Calculations on Sn4TeSeS6 (space group C2) (1 + 1 superlattice) with r2SCAN yield an average volume per atom of 31.0 Å3/atom.

Calculations on MgGeP2 (space group I-42d) with PBEsol yield an average volume per atom of 22.0 Å3/atom.

With PBEsol, we obtain for TiCrN2 (space group P4/mmm) (3/3 superlattice) (remark: not the ground state) an average volume per atom of 8.9 Å3/atom.

Calculations on NaBiSe2 (space group P3m1) with PET-MAD-S 1.6+D3(BJ) (machine-learned potential) yield an average volume per atom of 32.7 Å3/atom.

Calculations on orthorhombic SiS2 (space group Ibam) with MACE-MPA-0+D3(BJ) (machine-learned potential) yield an average volume per atom of 24.2 Å3/atom. Experimentally, it has a volume of 24.96 Å³/atom (diffraction).

Calculations on rutile TiO2 with PBE yield an average volume per atom of 10.7 Å3/atom. As measured, TiO2 (P42/mnm) has a volume of 10.39 Å³/atom (diffraction).

Calculations on Mo2TeSSe2 (space group R3m) (1/1 superlattice) with optB88-vdW yield an average volume per atom of 22.1 Å3/atom.

Calculations on AlGaN2 (space group P-4m2) (4 + 4 superlattice) with PBEsol yield an average volume per atom of 10.9 Å3/atom.

Calculations on PbCl2 (space group Fm-3m) with SevenNet-l3i5 (machine-learned potential) yield an average volume per atom of 29.6 Å3/atom. Experimentally, PbCl2 (Pnma) has a volume of 25.91 Å³/atom (diffraction).

With MACE-MPA-0 (machine-learned potential), we obtain for KTlPb2I6 (space group Amm2) (1/1 superlattice) an average volume per atom of 44.1 Å3/atom.

Calculations on Ta2AsP (space group Imm2) with PBEsol yield an average volume per atom of 16.3 Å3/atom.

With SevenNet-l3i5 (machine-learned potential), we obtain for MoWAl2N4 (space group P3m1) (2/2 superlattice) an average volume per atom of 11.5 Å3/atom.

With r2SCAN, we obtain for CaAl2Si2-type BaCd2As2 an average volume per atom of 27.8 Å3/atom.

Calculations on PdPtGeSi (space group Pm) (1/1 superlattice) with PET-OMAD-S (machine-learned potential) yield an average volume per atom of 15.4 Å3/atom.

Calculations on Nb6InPt (space group P-4m2) (2/2 superlattice) with SevenNet-l3i5 (machine-learned potential) yield an average volume per atom of 18.2 Å3/atom.

Calculations on Heusler VCo2Sn with PBEsol yield an average volume per atom of 13.1 Å3/atom. In the lab, VCo2Sn (Fm-3m) shows a volume of 13.37 Å³/atom (diffraction).

Calculations on MoWN2 (space group P-3m1) (1 + 1 superlattice) with PW91 yield an average volume per atom of 10.2 Å3/atom.

Calculations on ordered W0.5Mo0.5S2 (space group P-6m2) with rVV10 yield an average volume per atom of 18.6 Å3/atom.

With SevenNet-0+D3(BJ) (machine-learned potential), we obtain for ZnSnO3 (space group R3m) an average volume per atom of 12.0 Å3/atom.

With PBEsol, we obtain for AgCu2Sn (space group Pmm2) an average volume per atom of 15.4 Å3/atom.

Calculations on Sc2NbVSi4 (space group Pm) (2/2 superlattice) with optB88-vdW yield an average volume per atom of 16.2 Å3/atom.

Calculations on InAlSbP (space group Pmm2) with LDA yield an average volume per atom of 26.3 Å3/atom.

With r2SCAN+rVV10, we obtain for InGaPAs (space group Pmm2) (1/1 superlattice) an average volume per atom of 23.9 Å3/atom.

Calculations on Ge with SevenNet-0 (machine-learned potential) yield an average volume per atom of 23.8 Å3/atom. In the lab, it shows a volume of 22.63 Å³/atom (298 K, diffraction).

Calculations on RbKNb2O6 (space group P4mm) (1/1 superlattice) with PBE yield an average volume per atom of 16.3 Å3/atom.

With PET-MAD-S 1.6+D3(BJ) (machine-learned potential), we obtain for GaAlP2 (space group Pmc21) an average volume per atom of 20.1 Å3/atom.

Calculations on HfZrSn2O8 (space group P2_1) (2/2 superlattice) with r2SCAN yield an average volume per atom of 12.4 Å3/atom.

With PBE, we obtain for In2GaSb3 (space group I-4m2) an average volume per atom of 34.3 Å3/atom.

With PBE, we obtain for Fe2CoRhN (space group P4/mmm) (1/1 superlattice) an average volume per atom of 11.2 Å3/atom.

Calculations on ZnCdHg2S4 (space group Pm) (1 + 1 superlattice) with PET-MAD-S 1.6 (machine-learned potential) yield an average volume per atom of 24.2 Å3/atom.

Calculations on Mg2CdZnSe2S2 (space group C2/m) (2/2 superlattice) with PBEsol yield an average volume per atom of 19.0 Å3/atom.

Calculations on Cd3HgS2Te2 (space group P3m1) with PET-MAD-S 1.6 (machine-learned potential) yield an average volume per atom of 30.2 Å3/atom.